According to r2SCAN+rVV10, LiRu2CuAs2 (P4mm) (no spin) has a V/N of 15 Å³ per atom.
According to r2SCAN+rVV10, Na2ThS3 (P-3m1) has a V/N of 20 Å³ per atom.
At the DFT-r2SCAN level, ReCoB (Pnma) shows a V/N of 10 Å³ per atom. Experiment gives it a volume of 9.94 Å³/atom (diffraction).
According to DFT-PBEsol, SrMgVN3 (P21) has a V/N of 14 Å³ per atom.
According to HSE06+D3, BiCuSeBr2 (Pnma) has a V/N of 24 Å³ per atom.
According to DFT-r2SCAN, Ba7CaYFe (P-3m1) has a V/N of 54 Å³ per atom.
At the DFT-r2SCAN level, CsAgCl2 (Pna21) shows a V/N of 33 Å³ per atom. When CsAgCl2 (Cmcm) is measured, the volume is 29.84 Å³/atom (diffraction).
According to DFT-r2SCAN, CsH4 (P63/m) has a V/N of 29 Å³ per atom.
According to DFT-r2SCAN, LiH3F4 (Cmc21) has a V/N of 14 Å³ per atom.
According to DFT-r2SCAN, NiBe (Fd-3m) has a V/N of 9 Å³ per atom.
At the DFT-r2SCAN level, Cu4NiO5 (C2/m) shows a V/N of 10 Å³ per atom.
According to r2SCAN+U, Mn3As2 (P-3m1) has a V/N of 20 Å³ per atom.